We ran a learned potential, at 300 K with vibrations, on a structure that the potential relaxed and DFT didn't on YAg4Al2 (I4/mmm, #139) and found that its finite-temperature volume V at room temperature (MLIP, vibrations included) is 18.23 Å^3/atom.
We ran HSE on Y2SnSe (R-3m, #166) (temperature: 300) (remark: without scattering by electrons; metallic, and in good metals electrons carry most of the heat; the lattice part leaves out scattering by electrons, so may be too high) and found that its phonon thermal conductivity in the direction of highest conductivity at room temperature from HSE06 Boltzmann transport calculations is 6.68 W m⁻¹ K⁻¹, its HSE06-BTE average κ_lat at room temperature with no isotope scattering is 6.36 W m⁻¹ K⁻¹, its κL along a at room temperature (HSE06, BTE) is 5.78 W m⁻¹ K⁻¹, its phononic thermal conductivity κph parallel to the crystallographic b axis at room temperature from the BTE at the HSE06 level is 5.78 W m⁻¹ K⁻¹ and its BTE-predicted c-direction phonon thermal conductivity κph at room temperature in HSE06 is 6.68 W m⁻¹ K⁻¹.
When HgZnSn2Sb4 (I-4, #82) is calculated with r²SCAN+rVV10, the modulus of rigidity (G) is 23 GPa and the Young's modulus is 60 GPa.
We ran r²SCAN on IrV3O9 (C2/c, #15) and found that its bulk modulus B is 47 GPa.
We ran r²SCAN on YNiSb (F-43m) and found that its calculated smallest direct band-gap energy Eg,dir is 1.29 eV and its calculated energy gap including spin-orbit interaction is 0.36 eV.
When the (101) surface of CaAg2Ga (Pnma) is calculated with r²SCAN, the vacuum work function is 2.93 eV.
We ran HSE on VSO4 (Cmcm, #63) (remark: without scattering by spins) and found that its κL along a at room temperature (HSE06, BTE) is 15.46 W m⁻¹ K⁻¹, its phononic thermal conductivity κph parallel to the crystallographic b axis at room temperature from the BTE at the HSE06 level is 10.99 W m⁻¹ K⁻¹, its BTE-predicted c-direction phonon thermal conductivity κph at room temperature in HSE06 is 11.16 W m⁻¹ K⁻¹, its HSE06-BTE average κ_lat at room temperature with no isotope scattering is 12.59 W m⁻¹ K⁻¹ and its phonon thermal conductivity in the direction of highest conductivity at room temperature from HSE06 Boltzmann transport calculations is 15.46 W m⁻¹ K⁻¹.
We ran r²SCAN on a (010)-oriented Fe7GaAl4 surface (Cm, #8) and found that its surface formation energy is 1.91 J m⁻².
When La2C (R-3m, #166) (NM calculation) is calculated with rev-vdW-DF2, the cell volume per atom is 27.0 Å^3/atom.
We ran r²SCAN+rVV10 on HgCd2SeS2 (Cmc21, #36) and found that its net magnetization is 0.00 μB/atom.
We ran r²SCAN+rVV10 on Li3Pd4 (I4/mmm, #139) and found that its formation energy from the elements is -0.31 eV atom⁻¹.
We ran r²SCAN on Cu2In2SeS3 (C2, #5) and found that its net magnetization is 0.00 μB/atom.
When Hf2Co21B6 (Fm-3m, #225) is calculated with r²SCAN, the formation energy from the elements is -0.22 eV atom⁻¹.
When SmAsO4 (I41/a) (temperature: 300, mass of: Sm, mass: 49.0) is calculated with Boltzmann equation in r²SCAN, with Sm's mass set to 49, the coherence fraction κC/(κP + κC) at room temperature from r2SCAN BTE calculations with one element's mass modified is 3.37 %, the relative weight of four-phonon processes in the scattering of heat-conducting phonons at room temperature after changing the mass of one atomic species (r2SCAN Boltzmann transport) is 2.6 %, the mean free path above which phonons carry half of the heat at room temperature (Boltzmann transport equation, r²SCAN, altered mass for one element) is 32.1 nm, the r2SCAN phonon thermal conductivity in the a direction at room temperature from Boltzmann transport theory with one element's mass artificially altered is 12.40 W m⁻¹ K⁻¹, the r2SCAN lattice thermal conductivity κ_lat in the b direction at room temperature from the Boltzmann transport equation with one element's mass altered is 12.40 W m⁻¹ K⁻¹ and the r²SCAN Boltzmann transport lattice thermal conductivity κ_lat along c at room temperature with an artificial mass for one element is 9.28 W m⁻¹ K⁻¹.
When V4W3Al (Pmmm, #47) (wavelength: 633, thickness: 10) is calculated with GGA-PBEsol, the CIELAB a* − b* is -2.5.
As measured, KCu4S3 (P4/mmm) has a density of 4.565 g/cm³ (tetragonal, X-ray density). We ran r²SCAN on KCu4S3 (P4/mmm, #123) and found that its volumetric mass density is 4.68 g cm⁻³, its formation energy with respect to competing phases is 3 meV per atom, its cohesion energy is 3.68 eV atom⁻¹ and its density of states at the Fermi energy is 0.42 per eV per atom.
In experiments on Li3TaO4 (C2/c), the smallest direct gap is 4.85 eV (diffuse reflectance). When β-trilithium tantalate (C2/c, #15) is calculated with HSE, the calculated energy gap is 6.30 eV.
When lanthanum diphosphide (Cc, #9) is calculated with HSE, the calculated energy gap is 1.02 eV.
When a (010)-oriented diphosphorus pentaselenide surface (P21/c, #14) is calculated with r²SCAN+rVV10, the surface formation energy is 0.16 J m⁻².
We ran r²SCAN on the (110) surface of Zn2TiO4 (P4322) and found that its surface formation energy is 1.07 J m⁻².
We ran evGW0 on γ-Ca2SiO4 (Pnma) and found that its calculated energy gap is 7.60 eV.
We ran r²SCAN on a (001)-oriented CuIn3Sb2Se2 surface (P-4m2, #115) and found that its E_vac − E_VBM is 5.58 eV.
As measured, GaN (P63mc) has a thermal conductivity of 2 W/(cm K) (single crystal, 1e+18 carriers per cm³, in the basal plane, 298 K, n-type, laser flash) and a thermal conductivity of 200 W/(m K) (along c). We ran r²SCAN+rVV10 on zinc blende gallium mononitride and found that its phononic thermal conductivity κph parallel to the crystallographic a axis at room temperature from the BTE at the r2SCAN level is 234.01 W m⁻¹ K⁻¹, its phonon thermal conductivity along b at room temperature from r²SCAN Boltzmann transport calculations is 234.01 W m⁻¹ K⁻¹, its c-axis lattice thermal conductivity at room temperature from the Boltzmann transport equation with r2SCAN is 234.01 W m⁻¹ K⁻¹, its phonon mean free path at 50% cumulative lattice thermal conductivity at room temperature (BTE, r2SCAN) is 293.2 nm, its direction-averaged phonon thermal conductivity of the isotopically pure crystal at room temperature from the Boltzmann transport equation with r2SCAN is 334.42 W m⁻¹ K⁻¹ and its proportion of heat-carrying phonon scattering due to four-phonon interactions in an r2SCAN BTE calculation at room temperature is 6.0 %.
When Ag2ZnSnS4 (I-42m) is calculated with an optimally tuned hybrid (PBE-based, with a spin-orbit correction), the calculated difference between the minimum direct gap and the fundamental gap with the optimally tuned hybrid functional is 0.00 eV.